Calculated properties

Calculations on Ba2CaSr3F6 (space group C2/m) with PET-MAD-S 1.6 (machine-learned potential) yield an E_f of -3.10 eV per atom.
With optB86b-vdW, we obtain for orthorhombic Zn₂MgSrH₄F₄ (space group Cmmm, no. 65) (remark: doubtful: it includes the strain energy of another functional's geometry) an E_f of -1.60 eV per atom.
With MACE-MPA-0 (machine-learned potential), we obtain for hexagonal Cu₃Ir (space group P6₃/mmc, no. 194) an E_f of 0.14 eV per atom.
With HSE06, we obtain for rhombohedral PbIn₂CdO₆ (space group R3, no. 146) an E_f of -1.25 eV per atom.
Calculations on monoclinic SiGe₃N₄ (space group Pm, no. 6) with r2SCAN+D3(BJ) yield an E_f of -0.31 eV per atom.
With PBEsol, we obtain for orthorhombic RbTe (space group Pbam, no. 55) an E_f of -0.81 eV per atom.
With optB86b-vdW, we obtain for hexagonal Al₆Ga₂Ru (space group P-62m, no. 189) an E_f of -0.21 eV per atom.
Calculations on Lu2Sc2S4Br3Cl (space group Fmm2) with r2SCAN+D3(BJ) yield an E_f of -2.34 eV per atom.
With PBEsol, we obtain for tetragonal Zn₃MgO₄ (space group P-4m2, no. 115) an E_f of -1.79 eV per atom.
Calculations on orthorhombic RhAgIr₂Ba₂B₄ (space group C222, no. 21) with r2SCAN yield an E_f of -0.32 eV per atom.
Calculations on triclinic Al₂SeSH₂ (space group P1, no. 1) with BEEF-vdW yield an E_f of -0.56 eV per atom.
Calculations on hexagonal In₃CuAgLa (space group P-6m2, no. 187) with SCAN+rVV10 (remark: doubtful: it includes the strain energy of another functional's geometry) yield an E_f of -0.36 eV per atom.
With r2SCAN, we obtain for trigonal In₂SiSTe₂ (space group P3m1, no. 156) an E_f of -0.17 eV per atom.
Calculations on hexagonal SnTi₂N (space group P6₃/mmc, no. 194) with HSE06 yield an E_f of -1.13 eV per atom.
Calculations on tetragonal Ga₂Ru₄Sc₃Hf₃ (space group I4/mmm, no. 139) with WC (remark: doubtful: it includes the strain energy of another functional's geometry) yield an E_f of -0.67 eV per atom.
Calculations on tetragonal Ga₃In₂As₄Sb (space group I-4m2, no. 119) with HSE06 (remark: doubtful: it includes the strain energy of another functional's geometry) yield an E_f of -0.34 eV per atom.
With PBEsol, we obtain for monoclinic Ga₂InScN₄ (space group Cm, no. 8) an E_f of -0.49 eV per atom.
Calculations on AlPS3Se (space group P1) with MS-PBEl yield an E_f of -0.54 eV per atom.
Calculations on HfV2TaC4 (space group Pmm2) with PET-OMAD-S (machine-learned potential) yield an E_f of -0.64 eV per atom.
With HSE06, we obtain for tetragonal PdPtCa₂ (space group P4/mmm, no. 123) an E_f of -0.82 eV per atom.
With MACE-MPA-0 (machine-learned potential), we obtain for orthorhombic sodium carbide (space group Immm, no. 71) an E_f of 0.15 eV per atom. Measurements on Na2C2 (I41/acd) find a formation enthalpy of 17.16 kJ/mol (powder, 298.15 K, National Bureau of Standards selected value from thermochemical measurements).
Calculations on orthorhombic Nb₂Sr₂Se₇ (space group Cmc2₁, no. 36) with r2SCAN yield an E_f of -1.26 eV per atom.
With mBEEF, we obtain for tetragonal Zn₄LaSi₃ (space group P4/mmm, no. 123) (remark: doubtful: it includes the strain energy of another functional's geometry) an E_f of -0.19 eV per atom.
With optB88-vdW, we obtain for rhombohedral Na₃K₃Sb₂AsH₃ (space group R3, no. 146) (remark: doubtful: it includes the strain energy of another functional's geometry) an E_f of -0.35 eV per atom.